With HSE, we obtain for rhombohedral CoIr$_{3}$Sb$_{4}$TeSe$_{3}$ (R3) a calculated electronic band gap of 1.35 eV. Calculations on rhombohedral ordered GaP$_{0.4}$As$_{0.6}$ (R3m) with HSE yield a calculated minimum vertical band gap of 1.802 eV. As measured, GaP0.4As0.6 (alloy, F-43m) has a band gap of 1.91 eV (300 K). Calculations on monoclinic CsNaO$_{2}$Cl (Cm) with SevenNet-0 (machine-learned potential) (remark: doubtful: it relaxed to a cell whose proportions differ from the given one's by over 8%) yield an isotropic shear modulus μ (Hill approximation) of 8.67 GPa, a Young's modulus (Voigt–Reuss–Hill average) of 22.48 GPa, a Poisson's ratio (Voigt–Reuss–Hill average) of 0.296, an aggregate compressional wave velocity V$_{P}$ of 3.099 km/s, a polycrystalline transverse sound velocity of 1.667 km/s and a Debye temperature from elastic constants of 192.7 K. With r²SCAN+D3(BJ), we obtain for tetragonal Zn$_{2}$SnSe$_{4}$ (I-42m) a formation enthalpy of -0.64 eV/atom. With rev-vdW-DF2, we obtain for orthorhombic ordered Ga$_{0.25}$Al$_{0.75}$As$_{0.25}$Sb$_{0.75}$ (Amm2) an isotropic shear modulus μ (Hill approximation) of 29.36 GPa, a Young's modulus (Voigt–Reuss–Hill average) of 73.89 GPa, a Poisson's ratio (Voigt–Reuss–Hill average) of 0.259, an empirical Vickers hardness estimate of 4.433 GPa, an aggregate compressional wave velocity V$_{P}$ of 4.581 km/s and a polycrystalline transverse sound velocity of 2.614 km/s. With r²SCAN, we obtain for rhombohedral In$_{5}$Ga$_{2}$Sb$_{7}$ (R3m) (remark: without LO-TO splitting) a highest Γ-point phonon frequency of 210 1/cm. With GGA-PBEsol, we obtain for tetragonal BaMg$_{2}$ZnGa (I4mm) a N(E) within ~0.2 eV of E$_{F}$ of 0.622 states/eV per atom, an isotropic shear modulus μ (Hill approximation) of 20.76 GPa, a Young's modulus (Voigt–Reuss–Hill average) of 52.85 GPa, an elastic constant C$_{11}$ of 76.54 GPa, an elastic constant C$_{12}$ of 12.05 GPa and an elastic constant C$_{13}$ of 30.47 GPa. With OFR2, we obtain for ThCr2Si2-type SrRh$_{2}$As$_{2}$ (+2.4% strain applied along the [001] axis) an average volume per atom of 19.7 A^3/atom.